DFT results

| formula | space group | lab value | functional | elastic modulus C33 [GPa] | elastic modulus C44 [GPa] | elastic modulus C66 [GPa] |
|---|---|---|---|---|---|---|
| CuMnO2 | C2/m | - | r2SCAN+U | 400 | 29.7 | 44.7 |
| rock-salt KCl | Fm-3m | C44 6.29 GPa (single crystal, 300 K) | HSE06+D3 | 53.0 | 6.0 | 6.0 |
| rock-salt SrO | Fm-3m | C44 56 GPa (NaCl type, single crystal, 298 K, adiabatic) | vdW-DF2 | 159 | 53.8 | 53.8 |
| CsCl-type CsI | Pm-3m | C44 6.2 GPa (cesium chloride, single crystal) | optB86b-vdW | 26.1 | 8.7 | 8.7 |
| NaCl-type TbN | - | - | HSE06+D3 | 390 | 132 | 132 |
| zinc-blende HgSe | F-43m | C44 22 GPa (cubic) | SCAN | 62.0 | 21.4 | 21.4 |
| hercynite (FeAl2O4) | - | C44 133.5 GPa (single crystal, MHz ultrasonics) | rev-vdW-DF2 | 244 | 106 | 106 |
| C49 ZrSi2 | - | - | PBE | 276 | 104 | 108 |